rocksalt terbium phosphide, (100) facet | r²SCAN | surface energy: 0.83 J/m²
CsCl-type MnNi, O in an interstitial position | r²SCAN | volume that one added O atom takes up: 10.3 Å³ | change of the cell's net moment with one O atom added: -0.64 μB
TaSn2 (#70) | r²SCAN | density: 10.36 g/cm³ | energy above competing phases: 47 meV/atom | cohesive energy: 4.82 eV/atom | states at Fermi level: 0.51 per eV per atom
2H-silver cobalt oxide, (10-10) facet | r2SCAN+rVV10 | semilocal electron affinity: 4.33 eV | semilocal ionisation energy: 5.42 eV
Lu6Al2C (#225), (110) facet | r2SCAN+rVV10 | work function: 3.54 eV
ordered CdTe0.5Se0.5 (#115) | r²SCAN | shear modulus: 14 GPa | Young's modulus: 39 GPa
Ruddlesden-Popper Ba2ZrO4 (#139), (001) facet | r2SCAN+rVV10 | semilocal electron affinity: 0.40 eV | semilocal ionisation energy: 4.01 eV
ordered In0.875Al0.125Sb (#216) | HSE06 | computed band gap with spin-orbit coupling: 0.27 eV | density: 5.47 g/cm³ | energy above competing phases: 7 meV/atom
CuSi31B16P16 (#5) | r²SCAN | shear modulus: 87 GPa | Young's modulus: 210 GPa
α-trititanium pentoxide | r²SCAN | formation energy: -3.23 eV per atom; vs experimental value: Ti3O5 (monoclinic, C2/m): formation enthalpy = -2458 kJ/mol
Sc7NbN8 (#225), neutral N vacancy, N-rich chemical potentials | r²SCAN | formation energy: 4.11 eV
Bi2Ga4O9 (Pbam) | HSE06 | computed band gap: 4.20 eV; vs experimental value: band gap = 2.75 eV (powder)